| Compound | Symmetry | Case | Theory | Remark | Highest optical phonon frequency at Γ [1/cm] | expt. |
|---|---|---|---|---|---|---|
| gallium(II) sulfide | R-3m | - | r2SCAN+rVV10 | without LO-TO splitting | 366 | GaS (3R rhombohedral R-3m): highest zone-centre phonon 362 cm⁻¹ (film, Raman) |
| ordered Ge0.25Si0.75 | R3m | - | GFN1-xTB (tight binding) | without LO-TO splitting | 443 | Ge0.25Si0.75 (diamond-type random alloy, Fd-3m): highest zone-centre phonon 502 cm⁻¹ (film, 300 K, Raman scattering) |
| ordered Na3OBr0.5I0.5 | P4/mmm | - | SevenNet-0 (machine-learned potential) | without LO-TO splitting | 365 | - |
| h-BN-type magnesium oxide | - | - | DFT (PBEsol) | without LO-TO splitting | 538 | MgO (rocksalt, Fm-3m): highest zone-centre phonon 396 cm⁻¹ (single crystal, 300 K, infrared spectroscopic ellipsometry) |
| InSr2LiSb2 | Pmn2_1 | - | PET-MAD-S 1.6 (machine-learned potential) | without LO-TO splitting | 308 | - |
| ordered Ta0.5Nb0.5N | Pmm2 | - | MACE-MPA-0 (machine-learned potential) | without LO-TO splitting | 582 | - |
| Sn3Na | Pm-3m | - | MACE-MPA-0 (machine-learned potential) | without LO-TO splitting | 151 | - |
| monoclinic indium monoselenide | - | - | PBE+D3 | doubtful: it relaxed to a cell whose proportions differ from the given one's by over 8%; without LO-TO splitting | 216 | InSe (gamma (layered), R3m): highest zone-centre phonon 227 cm⁻¹ (Raman) |
| 1T-hafnium diselenide | - | +1.5% biaxial strain in the (0001) plane | rev-vdW-DF2 | without LO-TO splitting | 207 | - |
| WC-type niobium nitride | - | -1% uniaxial strain along [0001] | DFT-LDA | without LO-TO splitting | 576 | - |
| In2PAs | P3m1 | +3% biaxial strain in the (0001) plane, other dimensions held | GFN1-xTB (tight binding) | without LO-TO splitting | 321 | - |
| RuNi2Al6 | P-3m1 | - | DFT-LDA | without LO-TO splitting | 328 | - |
| hexagonal perovskite cesium magnesium chloride | - | -4.5% biaxial strain in the (0001) plane | PET-OMAD-S (machine-learned potential) | without LO-TO splitting | 386 | - |
| ordered Hg0.5Cd0.5S0.5Se0.5 | Pmm2 | on the lattice of HgZnSSe | SevenNet-0 (machine-learned potential) | without LO-TO splitting | 277 | - |
| Al2InAs3 | P3m1 | +2.4% uniaxial strain along [0001] | DFT (r2SCAN) | without LO-TO splitting | 361 | - |
| Ga2Al3As5 | I-4m2 | -0.8% biaxial strain in the (001) plane | DFT (PBE) | without LO-TO splitting | 381 | - |
| BaCaHf2O6 | Pm | - | SevenNet-l3i5 (machine-learned potential) | without LO-TO splitting | 785 | - |
| ordered Mg0.2Hg0.8S | I-4m2 | - | DFT (PBEsol) | without LO-TO splitting | 343 | - |
| marcasite FeS2 | Pnnm | -1.6% uniaxial strain along [001] | DFT (PBE) | without LO-TO splitting | 465 | unstrained FeS2 (Pnnm): highest zone-centre phonon 455 cm⁻¹ (Raman scattering) |
| tin carbide | Fm-3m | - | DFT (PBE) | without LO-TO splitting | 233 | - |
| In6PAs3Sb2 | Pmm2 | - | PET-MAD-S 1.6+D3(BJ) (machine-learned potential) | without LO-TO splitting | 297 | - |
| BaCaHfZrO6 | Pmmm | - | MACE-MPA-0 (machine-learned potential) | without LO-TO splitting | 779 | - |
| ZnPdTi2 | P4/mmm | - | DFT (PBEsol) | without LO-TO splitting | 256 | - |
| ordered Hf0.25Zr0.75O2 | Pmm2 | +1% biaxial strain in the (010) plane | PET-OMat-S (machine-learned potential) | without LO-TO splitting | 688 | - |